First-principles data

Formula & Space group & Method & Bulk modulus [GPa] & observed \\
\hline
ScIn(PO4)2 & I-4m2 & r2SCAN meta-GGA & 167 & - \\
Zr$_5$U$_4$C$_9$ & I4/mmm & DFT (PBEsol) & 223 & - \\
Pt$_2$PdAs & Cmcm & r2SCAN meta-GGA & 184 & - \\
GeSbP$_3$O$_{12}$ & R$\bar{3}$ & r2SCAN meta-GGA & 79 & - \\
W$_2$AlO$_6$ & P4$_2$/mnm & r2SCAN meta-GGA & 286 & - \\
cubic barium stannate & - & r²SCAN+rVV10 & 164 & bulk modulus = 145.87 GPa (ceramic, 298 K, 95% dense, derived from measured E and G) \\
Sr3Cr4P4 & I4/mmm & r²SCAN+rVV10 & 41 & - \\
Li2H4TeO6 & C2/c & r²SCAN+D4 & 54 & - \\
Mo$_2$HfO$_6$ & P2$_1$/c & r²SCAN+U & 230 & - \\
ZrLu$_2$CaTe$_6$ & Fdd2 & r²SCAN+rVV10 & 36 & - \\
AlGaMgO$_4$ & Imma & r2SCAN meta-GGA & 193 & - \\
Sn$_3$O$_2$F$_2$ & C2/c & r²SCAN+rVV10 & 28 & - \\
Sn$_3$Pd$_2$ & P6$_3$/mmc & r2SCAN meta-GGA & 100 & - \\
CdAg$_2$SiS$_4$ & I$\bar{4}$2m & r2SCAN meta-GGA & 64 & - \\
ScY$_2$Lu$_2$Ge$_3$ & R$\bar{3}$m & r2SCAN meta-GGA & 80 & - \\
BeK$_2$SiS$_4$ & C2 & r2SCAN meta-GGA & 21 & - \\
Pd$_5$CoTe$_4$ & C2 & DFT (PBEsol) & 101 & - \\
Y4GaTe3 & P63/mmc & r2SCAN meta-GGA & 60 & - \\
WZr$_4$C$_5$ & C2/m & r2SCAN meta-GGA & 259 & - \\
orthorhombic lanthanum gallate & Pnma & r2SCAN meta-GGA & 180 & bulk modulus = 165 GPa (second-order Birch-Murnaghan fit to published V-P data) \\
FePtGa & P63/mmc & r2SCAN meta-GGA & 175 & - \\
Pd$_2$NiSi$_3$ & P2$_1$/c & r2SCAN meta-GGA & 169 & - \\
ZnCo$_4$Zr$_7$As$_8$ & P3m1 & r2SCAN meta-GGA & 121 & - \\
CrInTeO$_6$ & P$\bar{3}$1c & r²SCAN+U & 176 & - \\